rhombohedral Sn3S3Se2Te (space group #146); DFT-LDA; V/N: 24.1 Å³ per atom
orthorhombic Ti3V3Mo2WCo3 (space group #44); HSE; V/N: 13.4 Å³ per atom
tetragonal InGa2PAs2 (space group #119); PET-OMat-S (machine-learned potential); V/N: 24.6 Å³ per atom
TiW2Pt (space group Ama2); DFT-LDA; V/N: 15.2 Å³ per atom
tetragonal VMo3Cu4Al4 (space group #107); HSE; V/N: 14.0 Å³ per atom
tetragonal BaSrCa2Bi2O (space group #107); BLYP; V/N: 32.3 Å³ per atom
orthorhombic Sn2Si2CGe3 (space group #38), external pressure of 2 GPa; HSE; V/N: 20.9 Å³ per atom
tetragonal GeSi6C (space group #111); r²SCAN; V/N: 17.5 Å³ per atom
orthorhombic La2S2Te (space group #71); GGA-PBEsol; V/N: 34.8 Å³ per atom
trigonal NaScS2 (space group #164); DFT-LDA; V/N: 19.2 Å³ per atom
tetragonal AgLaZnIn2 (space group #107); SevenNet-0 (machine-learned potential); V/N: 24.1 Å³ per atom
rhombohedral Cd3SnS3Te (space group #160); PET-OMAD-S (machine-learned potential); V/N: 27.5 Å³ per atom
monoclinic ordered Cs0.75Rb0.25Br2 (space group #8); HSE; V/N: 47.0 Å³ per atom
rhombohedral barium zirconate (BaZrO3) (space group #167); HSE; V/N: 14.7 Å³ per atom [observed: BaZrO3 (Pm-3m): volume = 14.73 Å³/atom (diffraction)]
CsCl-type KH (space group Pm-3m), +2.4% biaxial strain in the (001) plane; HSE; V/N: 20.6 Å³ per atom [observed: unstrained KH (Fm-3m): volume = 23.15 Å³/atom (diffraction)]
Zn2PtAg (space group P4/mmm); HSE; V/N: 15.2 Å³ per atom
orthorhombic CoNi2IrAl4 (space group #47); optB88-vdW; V/N: 12.4 Å³ per atom
Pd7Ni (space group Fm-3m); r²SCAN; V/N: 14.5 Å³ per atom
HfZr3CN3 (space group Pm-3m); r²SCAN; V/N: 12.2 Å³ per atom
titanium nitride (TiN); PET-OMAD-S (machine-learned potential); V/N: 9.3 Å³ per atom [observed: volume = 9.51 Å³/atom (diffraction)]
In2GaAlSbP3 (space group Pm); PET-OMAD-S (machine-learned potential); V/N: 24.6 Å³ per atom
In6GaSb7 (space group R3m); PET-MAD-S 1.6 (machine-learned potential); V/N: 34.1 Å³ per atom
orthorhombic Al3Ni2 (space group #71); r²SCAN+rVV10; V/N: 12.9 Å³ per atom
KInC2O6 (space group R-3), -0.8% biaxial strain in the (0001) plane; GGA-PBEsol; V/N: 13.1 Å³ per atom